DFT results

Task: estimate the DFT (PBEsol) result for AlInMg5 (P4/mmm, tetragonal).
Answer: bulk elastic modulus 40 GPa

Task: estimate the DD-r²SCANH result for O1-NiO2 (P-3m1, trigonal).
Answer: calculated band gap 1.92 eV

Q: What does DFT (LDA) give for ZrAuZn2 (P4/mmm) (remark: without LO-TO splitting)?
A: The highest Γ-point phonon frequency is 229 cm-1.

Task: estimate the PET-OMat-S (machine-learned potential) result for AuAsTe4 (C2/m, monoclinic) (P = 1.5 GPa) (remark: without LO-TO splitting).
Answer: highest Γ-point phonon frequency 145 cm-1

Task: estimate the PET-MAD-S 1.6 (machine-learned potential) result for RhLiNa2H6 (P-3m1, trigonal) (biaxially strained by +1.6% in the (0001) plane) (remark: without LO-TO splitting).
Answer: highest Γ-point phonon frequency 1868 cm-1

Task: estimate the HISS result for MnSr2I6 (P-31m, trigonal).
Answer: largest atomic spin magnetic moment 4.763 μB

Q: What does DFT (PBEsol) give for FeSi-type RuGe (uniaxial [110] strain of -1%)?
A: The cell volume per atom is 14.0 Å³/atom.

Q: What does DFT (LDA) give for ZnSrO2 (Pnma, orthorhombic) (remark: doubtful: it includes the strain energy of another functional's geometry)?
A: The formation enthalpy is -2.44 eV atom⁻¹.

Q: What does PBEsol+SOC give for HfSc2S4 (Cmmm, orthorhombic)?
A: The density of states within about 0.2 eV of the Fermi energy is 0.409 states/eV per atom.

Q: What does WC give for AuBa2As (R-3m, rhombohedral)?
A: The cell volume per atom is 36.2 Å³/atom.

Q: What does DFT (PBEsol) give for MoTiN2 (Pnnm, orthorhombic)?
A: The cell volume per atom is 9.6 Å³/atom.

Q: What does hybrid DFT (HSE06) give for CuBa4NaC2O10 (I-42m, tetragonal) (P = 12 GPa)?
A: The calculated band gap is 3.16 eV.

Task: estimate the r²SCAN+rVV10 result for PtCaSi2 (P6_3/mmc, hexagonal) (at the lattice parameters of CaNiSi2).
Answer: density of states within about 0.2 eV of the Fermi energy 0.355 states/eV per atom

Q: What does DD-r²SCANH+SOC give for LiInCaS3 (C2/m, monoclinic)?
A: The calculated minimum vertical band gap is 3.086 eV.

Task: estimate the DFT (r2SCAN) result for AlGa2AsSb2 (Imm2, orthorhombic).
Answer: calculated band gap 0.99 eV

Q: What does PET-MAD-S 1.6 (machine-learned potential) give for Al2GaAs2P (I-4m2, tetragonal)?
A: The bulk elastic modulus is 69 GPa.

Task: estimate the DFT (r2SCAN) result for NbNiCo4 (F-43m).
Answer: cell volume per atom 12.0 Å³/atom

Task: estimate the DFT (r2SCAN) result for Ba4S3O (C2/m).
Answer: density ρ 4.668 g/cm3, average nearest-neighbor distance 2.997 Å, lattice parameter a 16.66 Å, b 4.238 Å, lattice parameter c 7.403 Å and conventional unit cell angle β 115.8 degrees

Q: What does DFT (PBEsol) give for Heusler InAu2Y?
A: The cell volume per atom is 20.4 Å³/atom.
In the lab, InAu2Y (Fm-3m) shows a volume of 20.58 Å³/atom (diffraction).

Task: estimate the DFT (r2SCAN) result for AuIr2Y3 (P4/mmm, tetragonal).
Answer: density of states within about 0.2 eV of the Fermi energy 0.498 states/eV per atom, Drude ħω_p (rms average over x, y and z) 5.050 eV, in-plane Drude plasma frequency 5.072 eV, free-carrier plasma energy in the c direction 5.007 eV, direction-averaged ρλ 13.02 10⁻¹⁶ Ω m² and ρλ perpendicular to the c-axis 12.21 10⁻¹⁶ Ω m²

Q: What does AM05 give for AlCu2 (Cmcm, orthorhombic)?
A: The cell volume per atom is 12.3 Å³/atom.

Q: What does optB88-vdW give for La3As2Se (C2/m, monoclinic)?
A: The density of states within about 0.4 eV of the Fermi energy is 0.382 states/eV per atom.

Q: What does DFT (PBEsol) give for ZnBaO2 (Cmcm, orthorhombic) (remark: without LO-TO splitting)?
A: The highest Γ-point phonon frequency is 632 cm-1.

Task: estimate the hybrid DFT (HSE06) result for Tl2PbCl6 (P-3m1).
Answer: formation enthalpy -0.90 eV atom⁻¹